Simulation summary

Al2GaP3 (Cmc21)
functional: DFT-r2SCAN
V/N: 20.5 A^3/atom

Li2Sn5 (P4/mbm)
functional: PET-MAD-S 1.6 (machine-learned potential)
V/N: 23.5 A^3/atom
observed: volume 23.56 Å³/atom (diffraction)

Ni3PtGeSi3 (Pm)
functional: DFT-r2SCAN
V/N: 13.1 A^3/atom

TaNbSe8 (P422)
functional: SevenNet-l3i5 (machine-learned potential)
V/N: 23.5 A^3/atom

Cd3ZnS2Se2 (Cm)
functional: DFT-PBE
V/N: 26.2 A^3/atom

FeNi (R-3m)
functional: SevenNet-l3i5 (machine-learned potential)
V/N: 11.3 A^3/atom
observed: FeNi (P4/mmm): volume 11.49 Å³/atom (diffraction)

Zn2Hg2S3Se (Pmm2)
functional: DFT-PBE
V/N: 24.2 A^3/atom

CoIr (P4/mmm)
functional: PET-OMat-S (machine-learned potential)
V/N: 12.6 A^3/atom